Simulation summary

Crystal & Space group & Case & Method & Remark & Calculated direct gap E_g,dir [eV] & measured \\
\hline
ordered InAl0.5Ga0.5O3 & R3, no. 146 & +2.25% shear, axes [1-100] and [0001] & DFT-LDA & - & 2.115 & - \\
Li9P2N & R-3m & +3% biaxial strain in the (10-10) plane & GLLB-SC & - & 2.765 & - \\
ordered Sn0.25Si0.25Ge0.5O2 & P-1, no. 2 & - & GW (G0W0 from PBE) & - & 3.951 & - \\
ordered In0.4Ga0.6P0.4As0.6 & Imm2, no. 44 & P = 2 GPa & DFT (PBEsol) & - & 0.430 & - \\
In3GaSe4 & P3m1 & - & PBE0@PBE & - & 1.607 & - \\
ordered Ba0.5Sr0.5TiO3 & Fm-3m, no. 225 & (001) in-plane biaxial strain of -1.2% & DFT (PBEsol) & - & 1.800 & Ba0.5Sr0.5TiO3 (alloy, Pm-3m): smallest direct gap 3.96 eV (film, optical transmittance) \\
ordered WS1.5Se0.5 & P3m1, no. 156 & - & GW (G0W0 from PBE) & - & 1.906 & - \\
O9Pb3SnTi2 & P-3m1, no. 164 & - & vdW-DF-cx & - & 2.604 & - \\
InN7Sc5Y & Cm, no. 8 & - & GLLB-SC & - & 2.377 & - \\
LaNaO6Sn2 & P4/mmm, no. 123 & P = 9 GPa & PBE0 & - & 5.077 & - \\
W2SeTe3 & P3m1 & -1.6% biaxial strain in the (0001) plane & DFT-LDA & - & 1.046 & - \\
3C-SiC & F-43m & +1.5% biaxial strain in the (001) plane & GW (G0W0 from LDA) & - & 5.633 & unstrained SiC (3C, F-43m): smallest direct gap 5.8 eV (X5v-X1c critical point transition, assigned with band calculation, reflectivity) \\
ordered Si0.5Sn0.5 & P3m1, no. 156 & - & GW (G0W0 from PBE) & doubtful: the step to a band edge, which was taken from another method's bands, may not hold here & 0.779 & - \\
betaII-Li3O4V & - & - & BLYP & - & 3.904 & optical gap 3.87 eV (single crystal, UV-visible transmission edge) \\
Tl2TeCl6 & Fm-3m & -1% uniaxial strain along [001] & PBE0@PBE & - & 3.997 & - \\
ordered Zn0.5Cd0.5Se0.25Te0.75 & R3m, no. 160 & (0001) in-plane biaxial strain of -3.6% & r2SCAN+D4 & - & 0.872 & - \\
Hf3SnO8 & Pmm2 & - & DFT-LDA & - & 2.467 & - \\
rock-salt SSr & Fm-3m, no. 225 & (110) in-plane biaxial strain of +3.6% & HSE06 hybrid DFT & - & 3.830 & unstrained SSr (NaCl type, Fm-3m): smallest direct gap 4.83 eV (single crystal, 2 K, direct gap at X point) \\
CsNbF6 & R-3 & - & GW (G0W0 from PBE) & - & 9.702 & - \\
Sc5Al2N7 & R-3m & +1.5% biaxial strain in the (0001) plane, other dimensions held & DFT (PBE) & - & 1.190 & - \\
IIn & Cmcm, no. 63 & - & HSE06@PBE & - & 1.660 & - \\
CO4Si & P-3m1, no. 164 & - & HSE06@PBE & - & 3.724 & - \\
ordered WS0.5Se1.5 & - & two-dimensional crystal, uniaxially strained in-plane by +3%, normal to a shortest lattice vector, remaining dimensions unchanged & HSE06@PBE & - & 1.890 & - \\
beta-AlH4Li & - & +2% uniaxial deformation along [001] & HSE06@PBE & - & 4.879 & - \\